- MnCu5As (P4/mmm, tetragonal): PBEsol N(E) within ~0.2 eV of EF 0.556 states/eV per atom, spin polarization near the Fermi level -27.84 %, largest atomic spin magnetic moment 3.593 μ_B
- InTe (Pm-3m): LDA N(E) within ~0.2 eV of EF 0.687 states/eV per atom, Fermi-surface average of vF 7.204 10⁵ m/s
- LaFeO3 (lanthanum orthoferrite) (Imma, orthorhombic), +1.6% (001) biaxial strain: r²SCAN N(E) within ~0.2 eV of EF 0.136 states/eV per atom, spin polarization near the Fermi level -35.79 %, largest atomic spin magnetic moment 4.056 μ_B, elastic strain energy 5.137 meV/atom, average in-plane stress (σxx + σyy)/2 (tensile > 0) 4.242 GPa; vs observed: unstrained LaFeO3 (orthorhombic perovskite, Pnma): ordered moment 3.9 μB (for Fe)
- In4BP5 (R3m, rhombohedral), keeping the Ga4BP5 lattice: r²SCAN N(E) within ~0.2 eV of EF 0.021 states/eV per atom
- Hf2S3 (C2/m): r²SCAN N(E) within ~0.2 eV of EF 0.400 states/eV per atom, G_VRH 54.89 GPa, Hill-averaged Young's modulus 137.1 GPa, Poisson's ratio (Voigt–Reuss–Hill average) 0.249, polycrystalline P-wave velocity 4.644 km/s, transverse sound velocity vt of the polycrystalline aggregate 2.686 km/s
- La2Mo2C3 (C2/m, monoclinic), +3% (100) biaxial strain: optB88-vdW (remark: doubtful: the average over energy may be far from the value at the Fermi level itself, and can even change the other way) N(E) within ~0.2 eV of EF 0.450 states/eV per atom
- MgTiGa2 (P4/mmm, tetragonal): PBEsol N(E) within ~0.2 eV of EF 0.371 states/eV per atom, Fermi-surface average of vF 5.349 10⁵ m/s, G_VRH 66.58 GPa, Hill-averaged Young's modulus 161.2 GPa, elastic stiffness coefficient c11 174.7 GPa, elastic stiffness coefficient c12 36.48 GPa
- Ta4Nb3W (P4/mmm), +1.6% uniaxial strain along [100]: PBEsol N(E) within ~0.2 eV of EF 1.228 states/eV per atom, elastic strain energy 2.627 meV/atom, uniaxial stress (tension positive) 2.974 GPa
- Nb2TiTaC4 (P3m1): HSEsol+SOC (remark: doubtful) N(E) within ~0.2 eV of EF 0.338 states/eV per atom
- Sc2Si3Ge (Pm, monoclinic): PBEsol (remark: doubtful: it relaxed to a cell whose proportions differ from the given one's by over 8%) N(E) within ~0.2 eV of EF 0.353 states/eV per atom
- Ta5Mn (Cmmm), -3% biaxial strain in the (001) plane: r²SCAN N(E) within ~0.2 eV of EF 0.937 states/eV per atom, elastic strain energy 29.89 meV/atom, average in-plane stress (σxx + σyy)/2 (tensile > 0) -9.860 GPa
- ScMnPt2 (P4/mmm): MS1 N(E) within ~0.2 eV of EF 0.295 states/eV per atom, Fermi-surface average of vF 5.120 10⁵ m/s, spin polarization near the Fermi level -74.31 %, largest atomic spin magnetic moment 3.827 μ_B
- WMo3VC5 (Amm2, orthorhombic), uniaxial strain ∥ [001]: -2%: PBEsol N(E) within ~0.2 eV of EF 0.371 states/eV per atom, elastic strain energy 6.595 meV/atom, uniaxial stress (tension positive) -10.12 GPa
- Sr2Co2CuO5 (Amm2, orthorhombic): optPBE-vdW N(E) within ~0.2 eV of EF 0.665 states/eV per atom, spin polarization near the Fermi level -51.41 %, largest atomic spin magnetic moment 1.753 μ_B
- Nb3Ir (Pm-3n), +1.2% biaxial strain in the (111) plane: PBEsol N(E) within ~0.2 eV of EF 0.683 states/eV per atom, elastic strain energy 4.920 meV/atom, average in-plane stress (σxx + σyy)/2 (tensile > 0) 3.986 GPa
- Ni2Ge (P63/mmc), +1.6% uniaxial strain along [11-20], other dimensions held: v2-sregTM N(E) within ~0.2 eV of EF 0.615 states/eV per atom